## SiO2 [No. 1], B at the Si position (BSi) (site 2 of 4), 1/8 substitution
PBEsol results
net spin moment of the cell: 1 μB
largest spin moment on one atom: 0.190 μB

## Hf2TiC3 [P-3m1], neutral Ti-on-Hf antisite, 24-atom cell, from the pure elements
PBEsol results
remark: doubtful: it includes the strain energy of another functional's geometry
defect formation energy: 0.54 eV

## WSSe [P3m1], neutral S vacancy (site 4 of 4), 36-atom cell
PBE+D3(BJ) results
mean outward shift of the defect site's first shell of neighbours: -0.041 Å
largest shift of a host atom: 0.042 Å

## GeSi2N4 [P21/m], neutral N vacancy (site 1 of 4), 28-atom cell, from the pure elements
PBEsol results
defect formation energy: 4.48 eV

## RuRhAl2 [No. 123], (110) surface plane, slab thickness = 6.3 Å
PW91 results
work function: 4.76 eV

## rock-salt RbBr [Fm-3m], neutral Br interstitial, 32-atom cell
PBEsol results
net spin moment of the cell: 1 μB
largest spin moment on one atom: 0.277 μB

## ordered Hf0.25Ti0.25Zr0.5O2 [No. 21], neutral Zr vacancy (VZr), supercell of 36 atoms
PBEsol0 results
calculated widest gap near the Fermi level: 1.928 eV
calculated gap between filled and empty levels: 1.221 eV
net spin moment of the cell: 4 μB
largest spin moment on one atom: 0.918 μB

## CdAs2O6 [P-31m]
SevenNet-l3i5+D3(BJ) (machine-learned potential) results
volume: 11.3 Å³ per atom
lab value: volume = 10.91 Å³/atom (293 K, diffraction)

## InS [No. 160], sheet, number of layers: 1
PBE+D3(BJ) results
ionization potential: 6.41 eV

## SrIn2P2 [No. 194], (11-20) surface plane, slab thickness = 8.3 Å
rev-vdW-DF2 results
remark: doubtful: it includes the strain energy of another functional's geometry
surface energy: 0.86 J/m²

## tetradymite-type Sb2SeTe2, sheet, 2 monolayers
PBE+D3(BJ) results
cleavage energy: 0.48 J/m²

## KYS2 [No. 166], P at the S position (PS), 1/26 substitution
r²SCAN results
net spin moment of the cell: 1 μB
largest spin moment on one atom: 0.448 μB